Computed values

monoclinic Ag2Ba2Se3 in No. 12 by HSE06 → computed smallest direct gap 1.86 eV
Sn4GeTe4Se in R3m by r2SCANh → computed smallest direct gap 0.74 eV, density 6.09 g/cc, ΔE vs. competing phases 36 meV per atom
orthorhombic Zn3K2S4 in No. 72 by HSE06 → computed smallest direct gap 3.81 eV; vs lab value: Zn3K2S4 (P2/c): band gap 3.7 eV (powder, diffuse reflectance)
tetragonal Bi2OSe2 in No. 129 by HSE06 → computed smallest direct gap 1.11 eV